Simulation summary

* Ga3Al2P4Sb (R3m), -2.25% biaxial strain in the (11-20) plane: LAK volume per atom 21.9 Å³ per atom
* tetragonal Cu<sub>3</sub>Nb<sub>2</sub> (P4/nmm, #129): PBEsol volume per atom 13.9 Å³ per atom
* Nd2MnReSn2 (No. 115), at 1.5 GPa: MACE-MPA-0 (machine-learned potential) volume per atom 23.7 Å³ per atom
* Pt2Co7Ni (P3m1), at 20 GPa: PBEsol volume per atom 10.8 Å³ per atom
* Sc5Fe4Pd (P4/mmm): r2SCAN volume per atom 17.2 Å³ per atom
* Nb4Co3Ni3Cu2 (Pm), -0.8% biaxial strain in the (001) plane: r2SCAN volume per atom 12.6 Å³ per atom
* In2AlN2As (P3m1), +2% biaxial strain in the (0001) plane: GAM volume per atom 19.1 Å³ per atom
* triclinic O<sub>8</sub>V<sub>2</sub>W (P1, #1): PBEsol volume per atom 12.8 Å³ per atom
* tetragonal Hg<sub>2</sub>LiS<sub>4</sub>Tl (I-42m, #121): PBEsol volume per atom 24.4 Å³ per atom
* tetragonal InIrRhTi (I-4m2, #119): HSE06 volume per atom 15.4 Å³ per atom
* monoclinic Nb<sub>5</sub>Pt (C2/m, #12): r2SCAN volume per atom 17.5 Å³ per atom
* hexagonal Ge<sub>2</sub>Nb<sub>3</sub>SiV<sub>3</sub> (P-62m, #189), P = 5 GPa: PBEsol volume per atom 14.5 Å³ per atom
* tetragonal Ge<sub>2</sub>Mo<sub>5</sub>V (P-4m2, #115): MACE-MPA-0 (machine-learned potential) volume per atom 15.0 Å³ per atom
* 1T-titanium diselenide, -1.5% strain applied along the [1-100] axis: vdW-DF volume per atom 24.3 Å³ per atom [lab value: unstrained TiSe2 (P-3m1): volume = 21.60 Å³/atom (diffraction)]
* rhombohedral Co<sub>7</sub>Mn<sub>6</sub> (R-3m, #166), P = 4 GPa: PBEsol (remark: doubtful: the cells may be in different spin or electronic states, so their differences needn't come from the stated change) volume per atom 10.6 Å³ per atom
* monoclinic C<sub>7</sub>H<sub>6</sub>Cl<sub>4</sub>N<sub>2</sub>O<sub>2</sub> (Cc, #9), P = 4 GPa: HSE06+D3 volume per atom 11.1 Å³ per atom [lab value: C7H6Cl4N2O2 (Cc) at ambient pressure: volume = 13.28 Å³/atom (295 K, diffraction)]